Simulation summary

trigonal Cr2Al in P-3m1 | PBEsol+DMFT | calculated bandgap energy: 0.00 eV
Be2ZnTe3 in Cc | HSE06 | calculated bandgap energy: 2.75 eV
tetragonal Ir2Pt in I4/mmm | HSEsol+SOC | calculated bandgap energy: 0.00 eV
orthorhombic BeZnS2 in Pmc2_1 | HSEsol | calculated bandgap energy: 4.24 eV
tetragonal BaRhIrSn2 in I-4m2 | OFR2 | calculated bandgap energy: 0.00 eV
tetragonal IrPt4Ni5 in P4/mmm, (101) facet, 10.6 Å thick film | HSE06 | calculated bandgap energy: 0.00 eV
monoclinic Nb6CP2 in C2/m, (110) facet, 12.7 Å thick film | HSE06 | calculated bandgap energy: 0.00 eV
triclinic LiInI4O12 in P-1 | HSE06+D3 | calculated bandgap energy: 4.79 eV; vs measured: band gap = 4.27 eV (optical diffuse reflectance)
orthorhombic Pd5Ag3 in Fmmm, (110) facet, 11.4 Å thick film | optB88-vdW | calculated bandgap energy: 0.00 eV
rutile hafnium dioxide, (001) facet, 9.6 Å thick film | HSE06@PBE | calculated bandgap energy: 5.52 eV; vs measured: HfO2 (phase not stated): band gap = 6.0 eV (gate oxide)
CdHgTe2, (001) film, about 12 Å thick (on the ordered crystal's own axes) | HSE06 | calculated bandgap energy: 1.51 eV
Sr6RhSb2, (10-10) film, about 8 Å thick (on the ordered crystal's own axes), with Ba for the outermost Sr | PBEsol | calculated bandgap energy: 0.00 eV